1. InAuK₂I₆ in P4/mmm, #123: SevenNet-0 (machine-learned potential) ΔEf -0.86 eV/atom
2. TaTe₄ in P4/mcc, #124: MACE-MPA-0 (machine-learned potential) V/N 29.8 Å³ per atom [measured: TaTe4 (P4cc): volume 28.89 Å³/atom (diffraction)]